{"formula": "Ba2Zn2Ge", "sg": "C2/c", "xc": "r2SCAN", "remark": "doubtful: the cells may differ in a second way, such as a distortion that only some of them made, so their differences needn't come from the stated change", "mean distance between the germanium site and the 4 closest atoms [Å]": 2.642}
{"formula": "LuScTl2Se4", "sg": "P2/m", "xc": "WC", "calculated bandgap [eV]": 0.61}
{"formula": "Pb3Zn5S6Te2", "sg": "P3m1", "xc": "vdW-DF2", "remark": "doubtful: it includes the strain energy of another functional's geometry", "formation enthalpy [eV per atom]": -0.60}
{"formula": "titanite-type CaGe2O5", "sg": "C2/c", "case": "+2.4% biaxial strain in the (100) plane", "xc": "rMS-RPBEl", "calculated bandgap [eV]": 2.62}
{"formula": "NiPd3Ge4", "sg": "Pm", "xc": "PBEsol", "formation enthalpy [eV per atom]": -0.46}
{"formula": "AlPd2Cu", "sg": "P4/mmm", "xc": "EAM (force field)", "remark": "doubtful: it relaxed to a cell whose proportions differ from the given one's by over 8%", "B0 [GPa]": 138}
{"formula": "SnAu2H8", "sg": "P-1", "xc": "HSE06+D3(BJ)", "remark": "doubtful: it includes the strain energy of another functional's geometry", "formation enthalpy [eV per atom]": 0.38}
{"formula": "ordered Ba0.5Sr0.5CuSi", "sg": "P-6m2", "xc": "PET-OMAD-S (machine-learned potential)", "C44 [GPa]": 22.81, "Poisson's ratio νH in the Hill approximation": 0.337, "vL (polycrystal) [km s⁻¹]": 4.084, "polycrystalline transverse sound velocity [km s⁻¹]": 2.025, "Debye temperature (elastic) [K]": 237.6}
{"formula": "Bi3SbO2S4", "sg": "Cm", "case": "at 1.5 GPa", "xc": "PBEsol", "cell volume per atom [Å3/atom]": 21.1}
{"formula": "RbAg3F6", "sg": "Cmmm", "xc": "PET-MAD-S 1.6 (machine-learned potential)", "cell volume per atom [Å3/atom]": 16.9}
{"formula": "CoPtO4", "sg": "I41md", "case": "no spin", "xc": "r2SCAN", "cell volume per atom [Å3/atom]": 9.8}
{"formula": "CuGeO3", "sg": "R3c", "xc": "r2SCAN", "density of states within about 0.2 eV of the Fermi energy [states/eV per atom]": 0.419, "spin polarization ratio near the Fermi energy [%]": -100, "maximum site-projected spin moment [Bohr magnetons]": 0.645}
{"formula": "CrNbO3", "sg": "R-3c", "xc": "LDA", "remark": "doubtful: it includes the strain energy of another functional's geometry", "formation enthalpy [eV per atom]": -2.13}
{"formula": "ordered Cd0.125Mg0.875S0.75Se0.25", "sg": "P3m1", "xc": "PBEsol", "formation enthalpy [eV per atom]": -1.26}
{"formula": "Ba2Nb5O9", "sg": "P4/mmm", "case": "+2% biaxial strain in the (001) plane", "xc": "r2SCAN+SOC", "cell volume per atom [Å3/atom]": 13.7, "lab value": "unstrained Ba2Nb5O9 (P4/mmm): volume = 13.29 Å³/atom (diffraction)"}
{"formula": "Hf3PtSe8", "sg": "P1", "case": "-1% biaxial strain in the (001) plane", "xc": "HSE06+D3", "first-shell Se bond distance (max.) [Å]": 2.720, "ε⊥ (normal to the (001) plane) [%]": 0.538}